DFT results

At the r2SCAN meta-GGA level, BaCa₅ (Cm) shows a mean atomic volume of 46.7 Å3/atom.
At the r2SCAN meta-GGA level, SrAu₃Zn₂ (Cmcm) shows a mean atomic volume of 20.9 Å3/atom.
At the r2SCAN meta-GGA level, lead thiosilicate (P2₁/c) shows a mean atomic volume of 25.9 Å3/atom. Experimentally, it has a volume of 24.43 Å³/atom (diffraction).
According to r2SCAN meta-GGA, RhSi3P2 (P1) has a mean atomic volume of 16.6 Å3/atom.
At the r²SCAN+rVV10 level, Rb2ScUSe4 (P2/m) shows a mean atomic volume of 29.6 Å3/atom.
According to r2SCAN meta-GGA, ScIr₂Al (P4/mmm) has a mean atomic volume of 14.9 Å3/atom.
According to r2SCAN meta-GGA, MgPd6Ag2 (P42/mnm) has a mean atomic volume of 15.5 Å3/atom.
At the r²SCAN+rVV10 level, La₅ZnSe₄ (I4/mmm) shows a mean atomic volume of 28.5 Å3/atom.
At the r2SCAN meta-GGA level, LaIrGe2 (Cmcm) shows a mean atomic volume of 20.9 Å3/atom.
According to r2SCAN meta-GGA, Ti₈VSb₂ (Immm) has a mean atomic volume of 17.6 Å3/atom.
According to r2SCAN meta-GGA, NaOsO₃ (R3) has a mean atomic volume of 17.1 Å3/atom.
At the r2SCAN meta-GGA level, Zr5Fe2Au (I4/mcm) shows a mean atomic volume of 19.3 Å3/atom.